PbCa3 (Pm-3m, #221), uniaxial strain ε = +1.6% along [001]; DFT (PBEsol); V/N: 31.4 Å3/atom
ordered ScIn0.5Al0.5O3 (R3, #146), P = 2 GPa; MACE-MPA-0 (machine-learned potential); V/N: 11.3 Å3/atom
ordered In0.5Ga0.5Sb (P3m1, #156); PET-OMat-S+D3(BJ) (machine-learned potential); second-order elastic constant C44: 16.69 GPa; Poisson's ratio νH in the Hill approximation: 0.304; empirically estimated Vickers hardness: 2.991 GPa; polycrystalline longitudinal elastic wave velocity vl: 3.558 km s⁻¹; vt (polycrystal): 1.887 km s⁻¹; Debye characteristic temperature from elastic data: 197.9 K
ordered GaP0.8Sb0.2 (I-4, #82); DFT (PBEsol) (remark: doubtful); CBM effective mass: 0.29 m_e
Al2In5N7 (R-3m, #166); DFT (PBE); CBM effective mass: 0.11 m_e
FeCo (Cmm2, #35), ε_biax = +4.5% in the (010) plane; MACE-MPA-0 (machine-learned potential); V/N: 12.2 Å3/atom; vs experiment: unstrained FeCo (Pm-3m): volume 11.66 Å³/atom (diffraction)
CLLC (Cs2LiLaCl6) (Fm-3m, #225), in the Cs2LiYCl6 lattice; DFT (PBEsol); computed Eg (direct): 4.946 eV
cubic BaZrO3 (Pm-3m), +1% uniaxial strain along [111]; rigid-ion Morse (force field); V/N: 14.8 Å3/atom; vs experiment: unstrained BaZrO3 (Pm-3m): volume 14.73 Å³/atom (diffraction)